DFT results

Q: What does PET-OMat-S (machine-learned potential) give for Co₃Ni₄ (R3) (strained +4.5% in shear between [1-100] and [0001])?
A: The energy difference ΔE with respect to the unstrained lattice is 6.033 meV/atom and the shear stress is 4.047 GPa.

Task: estimate the HLE17 result for Sc5As4S (I4/mmm).
Answer: density of states within about 0.2 eV of the Fermi energy 0.275 states/eV per atom

Q: What does MVS give for SrSc₂S₄ (I422)?
A: The calculated band gap E_g is 2.4 eV.

Q: What does SCAN0 give for CsKNb₂O₆ (Amm2)?
A: The calculated band gap E_g is 5.5 eV.

Task: estimate the HSE06 result for GeSb₂S₂Te₂ (Pmm2).
Answer: calculated band gap E_g 0.0 eV

Q: What does BEEF-vdW give for Na3Ba3As2Bi (P-62m)?
A: The volume per atom is 33 Å³ per atom.

Task: estimate the PET-MAD-S 1.6 (machine-learned potential) result for AlB2-type tantalum diboride (P6/mmm).
Answer: volume per atom 9 Å³ per atom
As measured, it has a volume of 8.93 Å³/atom (diffraction).

Task: estimate the MS0 result for Sn4SSe3 (C2/m) (-0.8% uniaxial strain along [001]).
Answer: volume per atom 26 Å³ per atom

Q: What does MACE-MPA-0 (machine-learned potential) give for ScCuZnAl (F-43m)?
A: The volume per atom is 15 Å³ per atom.

Q: What does PBEsol give for Ta4CoCu3Al4 (Amm2) (at 15 GPa)?
A: The density of states within about 0.4 eV of the Fermi energy is 0.697 states/eV per atom.

Q: What does PBEsol give for Mg2SnS4 (Fd-3m)?
A: The calculated band gap E_g is 0.5 eV.
Experiment gives Mg2SnS4 (orthorhombic, Pnma) a band gap of 2.05 eV (approximate).

Task: estimate the HSE06 result for CsV₂S₂O (P4/mmm).
Answer: volume per atom 20 Å³ per atom

Task: estimate the r2SCAN result for La₂CoAg (R3m).
Answer: volumetric mass density 6.847 g/cm3, mean distance to the closest neighbouring atom 2.902 angstrom, a 4.058 angstrom, c lattice constant 22.68 angstrom and minimum distance from Ag to any other atom 3.240 angstrom

Q: What does LDA (VWN) give for HfZr₄N₅ (I4/mmm) ((110) biaxial strain, ε = +0.75%)?
A: The calculated band gap E_g is 0.0 eV.

Q: What does PBEsol give for Mn3Si2Te6 (P-31c) (at 4.5 GPa) (remark: not the ground state)?
A: The net magnetization is 0.8 μB per atom.

Task: estimate the PBEsol result for Be₃Zn₃S₄Te₂ (P3m1) ((0001) biaxial strain, ε = -1.5%).
Answer: energy difference ΔE with respect to the unstrained lattice 4.684 meV/atom and average in-plane normal stress (+ tensile, − compressive) -2.528 GPa

Q: What does r2SCAN give for Mg₂Mn₂S₃Se (R3m) (remark: not the ground state)?
A: The net magnetization is 1.2 μB per atom.

Task: estimate the PBEsol result for Ga₄Al₃N₃As₄ (Imm2).
Answer: formation energy -0.3 eV atom⁻¹

Task: estimate the r2SCAN result for Ni8Al2P (Immm) (-1.2% uniaxial strain along [100]).
Answer: maximum first-shell P–neighbour separation r_max 2.354 angstrom and average transverse strain 0.315 %

Task: estimate the v2-sregTM result for Ti₂Sn (P6₃/mmc) (remark: doubtful: the average over energy may be far from the value at the Fermi level itself, and can even change the other way).
Answer: density of states within about 0.2 eV of the Fermi energy 0.557 states/eV per atom

Q: What does MACE-MPA-0 (machine-learned potential) give for GeSbS (C2/m) (remark: doubtful: it includes the strain energy of another functional's geometry)?
A: The formation energy is -0.1 eV atom⁻¹.

Task: estimate the r2SCAN result for BeZn₃Se₄ (P-43m) (uniaxial [001] strain of -1.5%).
Answer: effective mass of electrons 0.16 mₑ

Task: estimate the PBEsol result for Cs₂K₃AuO₂Te (P-4m2).
Answer: calculated band gap E_g 1.4 eV

Task: estimate the EAM (force field) result for Ta₂WMo₆ (C2/m) (uniaxial [001] strain of -1%).
Answer: energy difference ΔE with respect to the unstrained lattice 1.516 meV/atom and uniaxial tensile stress (negative in compression) -3.014 GPa

Q: What does optB88-vdW give for C₂₂H₁₀Cl₄N₂ (P-1) (remark: doubtful)?
A: The hole effective mass (harmonic mean over directions) is 3.737 mₑ.

Task: estimate the OFR2 result for YLuCr₂O₈ (I-4m2) (ferromagnetic (001) planes stacked antiferromagnetically).
Answer: calculated band gap E_g 0.0 eV

Q: What does PBEsol give for Ba2OsP2 (I4/mmm)?
A: The density of states within about 0.2 eV of the Fermi energy is 0.483 states/eV per atom, the DOS spin polarization near E_F is -34.10 % and the largest atomic spin magnetic moment is 0.267 μ_B.

Q: What does r²SCAN+D3(BJ) give for C₅H₅BrClN (Pca2₁) (P = 2 GPa)?
A: The volume per atom is 11 Å³ per atom.
Measurements on C5H5BrClN (Pca21) at ambient pressure find a volume of 12.89 Å³/atom (297 K, diffraction).

Task: estimate the rSCAN result for V2Si (I4/mmm).
Answer: formation energy -0.5 eV atom⁻¹

Q: What does TPSS give for Pd₃In₂ (P-3m1) (remark: doubtful: it includes the strain energy of another functional's geometry)?
A: The formation energy is -0.3 eV atom⁻¹.

Task: estimate the optPBE-vdW result for Co2Cu2Ni (P-1).
Answer: density of states within about 0.4 eV of the Fermi energy 1.006 states/eV per atom, DOS spin polarization near E_F -62.87 % and largest atomic spin magnetic moment 1.576 μ_B

Q: What does PBEsol give for orthorhombic calcium zirconium oxide (Pnma) (uniaxial [010] strain of -1.6%)?
A: The lowest photon energy hν with α ≥ 10 μm⁻¹ is 4.407 eV, the optical reflectivity at a wavelength of 589 nm is 15.04 %, the RI at 589 nm is 2.267, the Im(ñ) at 589 nm is 0.000, the RI at 193 nm is 2.176 and the Im(ñ) at 193 nm is 1.557.
Measurements on unstrained CaZrO3 (orthorhombic perovskite, Pnma) find a refractive index of 2.05 (at 589 nm, least principal value).